Zr2Pt2GeSn [R3m, No. 160] / PET-MAD-S 1.6 (machine-learned potential) / average volume per atom 20.6 Å³/atom
ZrZnSn [P63/mmc, No. 194] / r2SCAN / average volume per atom 19.6 Å³/atom
LiCd2GaTe4 [I-42m], at 1.5 GPa / PET-OMat-S+D3(BJ) (machine-learned potential) / average volume per atom 30.6 Å³/atom
Fe6SnGe [P4/mmm] / PET-OMat-S (machine-learned potential) / average volume per atom 12.8 Å³/atom
Cd3N2 [C2/m, No. 12] / PBEsol / average volume per atom 14.8 Å³/atom
MgZnSe2 [P3m1, No. 156], [0001] axis strained uniaxially by -1% / WC / average volume per atom 24.9 Å³/atom
ZrTiPd [P4/nmm, No. 129], (001) biaxial strain, ε = +1.6% / HSE06 / average volume per atom 18.1 Å³/atom
Be2ZnHgS4 [P-42m, No. 111] / HSE06 / average volume per atom 18.2 Å³/atom
MgYCuGa [F-43m, No. 216] / PBEsol / average volume per atom 18.6 Å³/atom
ZnSiN2 [R3m, No. 160], at 9 GPa / PBEsol / average volume per atom 10.0 Å³/atom
RhPt2Zn [P4/mmm, No. 123] / PET-MAD-S 1.6 (machine-learned potential) / average volume per atom 14.4 Å³/atom
Sr3GeO5 [P-43m, No. 215] / rigid-ion Morse (force field) / average volume per atom 17.4 Å³/atom
HP3-SiS2, (100) biaxial strain, ε = -0.8% / PBEsol / average volume per atom 21.4 Å³/atom [measured: unstrained SiS2 (I-42d): volume 21.34 Å³/atom (diffraction)]
HfCu4Pt [F-43m] / PBEsol / average volume per atom 13.1 Å³/atom
Ta2O5 [Pmmn], -2% biaxial strain in the (001) plane / PBEsol / average volume per atom 13.4 Å³/atom [measured: unstrained Ta2O5 (Pmmm): volume 12.73 Å³/atom (diffraction)]
rhombohedral BaBiO3 / MACE-MPA-0 (machine-learned potential) / average volume per atom 17.2 Å³/atom [measured: volume 16.52 Å³/atom (diffraction)]
Cd3HgZn2Te6 [P3m1, No. 156], at 1 GPa / r2SCAN / average volume per atom 32.3 Å³/atom
2H-InAs / HSE06 / average volume per atom 28.4 Å³/atom [measured: InAs (F-43m): volume 27.79 Å³/atom (diffraction)]
BeZn3Se4 [Pm] / PET-OMat-S (machine-learned potential) / average volume per atom 22.0 Å³/atom
InGaAlAs3 [Cc] / PBEsol / average volume per atom 24.4 Å³/atom
Ba2HFI2 [P-4m2, No. 115], [110] axis strained uniaxially by -0.8% / PBEsol / average volume per atom 27.4 Å³/atom
Pt4Au [I4/m, No. 87] / HISS (remark: doubtful: it relaxed to a cell whose proportions differ from the given one's by over 8%) / average volume per atom 15.5 Å³/atom
HfPdAgAl [F-43m, No. 216] / MS-PBEl / average volume per atom 16.8 Å³/atom
Hf2Sn [I4/mmm, No. 139] / r2SCAN / average volume per atom 21.6 Å³/atom
K2TlTaSe4 [I-42m, No. 121] / TPSS / average volume per atom 33.1 Å³/atom
ScInN2 [R-3m, No. 166] / r2SCAN / average volume per atom 12.1 Å³/atom
L12 TiPd3 [Pm-3m, No. 221] / r²SCAN-L / average volume per atom 15.0 Å³/atom [measured: volume 13.94 Å³/atom (diffraction)]
Ba6NaCd2In3 [Immm, No. 71], (010) biaxial strain, ε = +1% / r2SCAN / average volume per atom 39.8 Å³/atom
Sr2Al3Ge [Pmm2, No. 25] / r²SCAN+D3(BJ) / average volume per atom 26.5 Å³/atom
Mn2AlB2 MAB phase, [100] axis strained uniaxially by -1% / HSE06 / average volume per atom 8.7 Å³/atom [measured: unstrained Mn2AlB2 (Cmmm): volume 9.35 Å³/atom (diffraction)]
Sr2PtAgN [P4/mmm, No. 123] / mBEEF / average volume per atom 22.9 Å³/atom
C6Br4O6Ru2 [C2/m, No. 12], at 1 GPa / rVV10 / average volume per atom 18.2 Å³/atom